ordered Ga0.5In0.5P (P3m1) | DFT-LDA | average volume per atom 22.3 Å³ per atom
Li2PtCl6 (Fm-3m) | WC | average volume per atom 22.8 Å³ per atom
2H graphite (C), +1.2% biaxial strain in the (0001) plane | PBE+D2 | strain energy E_s 9.414 meV per atom | mean in-plane normal stress in the tension-positive convention 14.26 GPa
cubic LiI, -0.75% biaxial strain in the (001) plane | DFT (PBEsol) (remark: doubtful) | reciprocal of the direction-averaged inverse hole effective mass 0.645 mₑ
zinc-blende ZnS (F-43m), -3% biaxial strain in the (001) plane | DFT (PBE) | calculated E_g (direct) 2.030 eV [measured: unstrained ZnS (zincblende, F-43m): band gap 3.7 eV (300 K)]
LaMg2Ge2 (P-3m1) | PBE+D3(BJ) | density of states within about 0.2 eV of the Fermi energy 0.538 states/eV per atom
BeCdSSe (P3m1), -1.5% biaxial strain in the (0001) plane | optB86b-vdW | CBM effective mass 0.14 mₑ
cubic BAs (F-43m), +1.5% biaxial strain in the (001) plane | r2SCAN meta-GGA | average volume per atom 14.0 Å³ per atom [measured: unstrained BAs (F-43m): volume 13.63 Å³/atom (diffraction)]
MoRu2Al (Fm-3m) | r2SCAN meta-GGA | calculated band gap E_g 0.00 eV
GaAl2P2As (Cm) | HSE06@PBE | calculated E_g (direct) 2.376 eV
ordered In0.5Ga0.5N (P3m1), -2% biaxial strain in the (0001) plane | HSE06@PBE | calculated band gap E_g 1.37 eV [measured: In0.5Ga0.5N (alloy, wurtzite, P63mc): band gap 1.75 eV (film, 295 K, optical absorption)]
Ba (Im-3m), +1.2% uniaxial strain along [111] | DFT (PBEsol) | lattice parameter a 4.899 angstrom | density ρ 3.879 g/cc | mean distance to the closest neighbouring atom 4.231 angstrom | shortest Ba–X distance (X in the first shell) 4.231 angstrom | longest center-to-vertex distance in the Ba coordination polyhedron 4.279 angstrom | average strain perpendicular to the loading direction -0.072 % [measured: unstrained Ba (Im-3m): a = 5.025 Å (293 K), density 3.65 g/cm³ (293 K)]
TaNbC (P3m1) | MACE-MPA-0 (machine-learned potential) | formation energy from the elements -0.58 eV per atom
rock-salt SrTe (Fm-3m), +1.2% biaxial strain in the (110) plane | SevenNet-0 (machine-learned potential) | average volume per atom 38.6 Å³ per atom
half-Heusler ScNiSb (F-43m), +1% biaxial strain in the (111) plane | rSCAN (remark: doubtful: the gap is so narrow that the bands may be inverted) | reciprocal of the direction-averaged inverse hole effective mass 0.314 mₑ
wurtzite CdS (P63mc), at 4.5 GPa | DFT (PBEsol) | reciprocal of the direction-averaged inverse hole effective mass 0.330 mₑ | Voigt–Reuss–Hill shear modulus 13.12 GPa | aggregate Young's modulus Y (VRH) 37.34 GPa | C11 99.03 GPa | C12 75.41 GPa [measured: CdS (P63mc) at ambient pressure: hole mass 0.81 m_e (300 K), C11 84.32 GPa (quoted from Bolef et al.), C12 54 GPa; CdS (hexagonal, P63mc) at ambient pressure: shear modulus 15 GPa (293 K, polycrystal average from single-crystal data), Young's modulus 42 GPa (293 K, polycrystal average from single-crystal data)]
W2CSi (P-6m2) | PET-MAD-S 1.6 (machine-learned potential) | compression modulus 278 GPa
bcc Rb | AM05 | average volume per atom 90.9 Å³ per atom [measured: volume 88.70 Å³/atom (90 K, diffraction)]
B2 IrAl (Pm-3m), -1.5% biaxial strain in the (001) plane | DFT (PBEsol) | ρλ figure of merit for c-axis transport 10.79 10⁻¹⁶ Ω m² | strain energy E_s 5.245 meV per atom | mean in-plane normal stress in the tension-positive convention -3.818 GPa
Cs3Bi (Fm-3m) | DFT (PBEsol) | lowest optical-branch frequency at the BZ center (negative for an imaginary mode) 33.16 1/cm
L21 NbRu2Al | DFT (PBEsol) | average volume per atom 14.3 Å³ per atom [measured: volume 14.43 Å³/atom (diffraction)]
ordered Ga0.5Al0.5Sb (P-4m2), +1.2% biaxial strain in the (001) plane | PBE+D3 | average volume per atom 30.3 Å³ per atom
MgBe2N2 (P-3m1) | DFT (PBEsol) | lowest optical-branch frequency at the BZ center (negative for an imaginary mode) 323.5 1/cm | directionally averaged lattice thermal conductivity κ_L at room temperature 41.18 W/m-K | phonon thermal conductivity perpendicular to the c-axis at room temperature 47.42 W/m-K | phonon thermal conductivity along the c-axis at room temperature 28.68 W/m-K | isotopically pure lattice thermal conductivity κ_pure at room temperature, averaged over x, y and z 43.19 W/m-K
hcp Mg, -1.5% biaxial strain in the (0001) plane | DFT (PBEsol) | relative change in the (0001) interplanar spacing 2.263 %